Computed values

| Compound | Space group | System | Functional | Remark | Volume per atom [Å³ per atom] | experiment |
|---|---|---|---|---|---|---|
| Ti3V2N5 | R-3m | - | PET-OMAD-S (machine-learned potential) | - | 8.9 | - |
| orthorhombic ScZrGa2 | Pmmm, No. 47 | biaxially strained by +1% in the (001) plane | MACE-MPA-0 (machine-learned potential) | - | 19.0 | - |
| zinc blende Sn0.5Ge0.5 | - | - | DFT (PBEsol) | - | 28.6 | - |
| orthorhombic In6P5As | C222, No. 21 | biaxially strained by +1.2% in the (001) plane | SevenNet-0 (machine-learned potential) | - | 27.1 | - |
| cubic Ba2SrIrO6 | Fm-3m, No. 225 | - | MACE-MPA-0 (machine-learned potential) | not the ground state | 16.3 | Ba2SrIrO6 (R-3m): volume = 15.63 Å³/atom (298 K, diffraction) |
| orthorhombic ordered Hf0.5Ti0.5O2 | Pmmm, No. 47 | - | PET-MAD-S 1.6 (machine-learned potential) | - | 11.5 | - |
| cubic iron (Fe) | Im-3m, No. 229 | ↑↓↑↓ spin stacking of (110) planes | DFT-LDA | doubtful: the cells may differ in a second way, such as a distortion that only some of them made, so their differences needn't come from the stated change | 9.6 | Fe (Im-3m): volume = 11.64 Å³/atom (10 K, diffraction) |
| rutile TiO2 | P42/mnm | - | optB86b-vdW | - | 10.5 | volume = 10.38 Å³/atom (diffraction) |
| post-perovskite calcium iridate | - | - | DFT (PBE) | - | 11.7 | volume = 11.31 Å³/atom (205 K, diffraction) |
| hexagonal ordered Mo0.5W0.5Se2 | P-6m2, No. 187 | - | GFN1-xTB (tight binding) | doubtful: it relaxed to a cell whose proportions differ from the given one's by over 8% | 19.3 | - |
| full-Heusler TaRu2Al | - | at a pressure of 15 GPa | DFT (PBE) | - | 14.0 | - |
| orthorhombic WVSi2 | Pmm2, No. 25 | biaxially strained by +3.6% in the (010) plane | r²SCAN+rVV10 | - | 14.3 | - |
| orthorhombic LaZrNO2 | Pmma, No. 51 | - | DFT (PBEsol) | - | 14.2 | - |
| hcp cadmium metal | - | - | r2SCAN meta-GGA | - | 21.8 | volume = 21.59 Å³/atom (diffraction) |
| hexagonal tungsten carbide | P-6m2, No. 187 | at a pressure of 4 GPa | PET-MAD-S 1.6 (machine-learned potential) | - | 10.4 | WC (P-6m2) at ambient pressure: volume = 10.38 Å³/atom (diffraction) |
| alpha-cristobalite SiO2 | P41212 | - | rigid-ion Morse (force field) | - | 13.3 | volume = 14.27 Å³/atom (diffraction) |
| AuZn2InSe4 | I-42m | - | DFT (PBE) | - | 25.9 | - |
| monoclinic ordered Ta0.6Nb0.4C | C2/m, No. 12 | biaxially strained by +2.4% in the (010) plane | PET-OMat-S (machine-learned potential) | - | 11.7 | - |
| trigonal ScVBr6 | P-31m, No. 162 | +1% strain applied along the [1-100] axis | rVV10 | - | 29.7 | - |
| BaSrHf2O6 | P4/mmm | +1.5% biaxial strain in the (001) plane | PET-OMat-S (machine-learned potential) | - | 14.8 | - |
| stannite Cu2HgGeS4 | I-42m, No. 121 | biaxially strained by +1.5% in the (001) plane | SevenNet-0+D3(BJ) (machine-learned potential) | - | 19.7 | unstrained Cu2HgGeS4 (I-42m): volume = 19.84 Å³/atom (diffraction) |
| GaTiTaO6 | P42nm | at 7.5 GPa | PET-OMAD-S (machine-learned potential) | - | 10.3 | - |
| In2NSb | Cm | -3.6% uniaxial strain along [100] | DFT (PBEsol) | - | 22.8 | - |
| orthorhombic SnSi2O6 | C222, No. 21 | - | PET-MAD-S 1.6 (machine-learned potential) | - | 16.2 | - |